DFT results

r2SCAN gives BaPbLa₂Ga₂O₈ (space group No. 10) a formation enthalpy of -2.63 eV per atom.

r2SCAN+U+rVV10 gives vanadium pentoxide (space group No. 11) (without spin polarization) a formation enthalpy of -2.24 eV per atom. When V2O5 (Pmmn) is measured, the formation enthalpy is -1550 kJ/mol, or -2.295 eV/atom (298 K, Kubaschewski thermochemical tables).

r2SCAN gives Mg₃Zr₁₂N₁₆ (space group No. 166) a formation enthalpy of -1.58 eV per atom.

r2SCAN+D4 predicts that Pt₂Te₃ (space group No. 194) has a formation enthalpy of -0.31 eV per atom.

r2SCAN predicts that Ti₄SiC₂O (space group No. 194) has a formation enthalpy of -1.43 eV per atom.

r2SCAN predicts that silver selenide (space group No. 214) has a formation enthalpy of -0.13 eV per atom. In experiments on Ag2Se (P212121), the formation enthalpy is -37.67 kJ/mol.

vdW-DF3-opt2 gives zirconium molybdate (space group No. 12) a formation enthalpy of -2.50 eV per atom.

r2SCAN+rVV10 predicts that SC16 gallium arsenide has a formation enthalpy of -0.29 eV per atom. Measurements on GaAs (F-43m) find a formation enthalpy of -71 kJ/mol (298 K).

r2SCAN gives NaSrMgGaSe₄ (space group No. 82) a formation enthalpy of -1.42 eV per atom.

r2SCAN+rVV10 gives silver tetraiodozincate (space group No. 227) a formation enthalpy of -0.40 eV per atom.

rev-vdW-DF2 gives TlBiO2 (space group Pm) a formation enthalpy of -0.99 eV per atom.

r2SCAN+rVV10 predicts that YSc2Au3Sb4 (space group I-42d) has a formation enthalpy of -0.76 eV per atom.

r2SCAN+rVV10 gives In5SnO8 (space group F-43m) a formation enthalpy of -1.65 eV per atom.

HSE06 gives Cu3HgZn2GaGeTe8 (space group P-4) a formation enthalpy of -0.37 eV per atom.

r2SCAN gives BaNiH₃ (space group No. 221) a formation enthalpy of -0.37 eV per atom.

r2SCAN+U gives LaBiAl₂Mo₂O₁₂ (space group No. 7) a formation enthalpy of -2.57 eV per atom.